Calculated properties

Calculations on O6 Sc2 Ti1 V1 (space group R3) with MACE-MPA-0 (machine-learned potential) (remark: not the ground state) yield a lowest optical phonon frequency at Γ (imaginary shown as negative) of 179.5 cm^-1. Calculations on Al3 Ni1 Ru2 (space group P4/mmm) with rSCAN yield a D(E) averaged from about 0.2 eV below to about 0.2 eV above EF of 0.531 states/eV per atom. With PET-OMat-S (machine-learned potential), we obtain for Pt2PdFe9 (space group P4/mmm) (-1.5% uniaxial strain along [001]) a V/N of 13 A^3/atom. With rVV10, we obtain for Hf1 Te4 Ti1 (space group C2/m) a V/N of 30 A^3/atom. With r²SCAN+SOC, we obtain for C1 Co1 Sc1 (space group P42/mmc) (spins alternating (110) planes) (remark: doubtful: it includes the strain energy of another functional's geometry) an energy difference ΔE relative to the calculation started from ferromagnetic (FM) order of -39.62 meV per Co atom. With SCAN+rVV10, we obtain for Ga1 La1 Pd1 (space group P-6m2) a V/N of 22 A^3/atom. Calculations on Ta4OsFe3 (space group P4/mmm) with DFT (PBEsol) yield an enthalpy of formation of -0.2 eV per atom. With GW (G0W0 from HSE06), we obtain for S (space group C2/m) (at 2 GPa) a calculated bandgap energy of 1.3 eV. When S (Fddd) at ambient pressure is measured, the band gap is 2.6 eV (300 K). With r2SCAN meta-GGA, we obtain for orthorhombic-I ZrO2 a V/N of 11 A^3/atom. As measured, ZrO2 (P21/c) has a volume of 11.74 Å³/atom (diffraction). With r2SCAN meta-GGA, we obtain for Nb2MoS8 (space group C2/m) a density ρ of 3.195 g/cm³, an avg. NN distance rNN of 2.304 Å, a lattice parameter a of 25.03 Å, a lattice parameter b of 4.666 Å, a c of 4.792 Å and a conventional unit cell angle β of 90.32 deg. Calculations on Ag1 Cu1 Ge1 Hg1 Se4 (space group Ama2) with DFT (PBEsol) yield a D(E) averaged from about 0.4 eV below to about 0.4 eV above EF of 0.394 states/eV per atom. Calculations on VSnNbS6 (space group R3) with rev-vdW-DF2 yield a D(E) averaged from about 0.2 eV below to about 0.2 eV above EF of 0.532 states/eV per atom, a spin polarization near EF of 55.38 % and a largest atomic spin magnetic moment of 0.750 Bohr magnetons. Calculations on Mg4 Rb1 Sb3 (space group P4/mmm) with DFT (PBEsol) yield a hole effective mass (harmonic mean over directions) of 0.522 m₀. With r2SCAN meta-GGA, we obtain for K2NiF4-type Ca2GeO4 a photon energy at which the absorption coefficient reaches 10 μm⁻¹ of 5.365 eV, a reflectance R at λ = 589 nm of 10.26 %, a n at 589 nm of 1.943, a 589 nm extinction coefficient of 0.000, a n at 193 nm of 2.506 and a 193 nm extinction coefficient of 0.399. Calculations on Hf4Ta4MnFe7 (space group P-43m) with DFT (PBEsol) yield an enthalpy of formation of -0.3 eV per atom. Calculations on BeHg3SeTe3 (space group Amm2) (at 3 GPa) with DFT (PBEsol) yield a reflectance R at λ = 589 nm of 38.41 %, a n at 589 nm of 3.610, a 589 nm extinction coefficient of 1.480, a n at 193 nm of 1.520 and a 193 nm extinction coefficient of 2.265.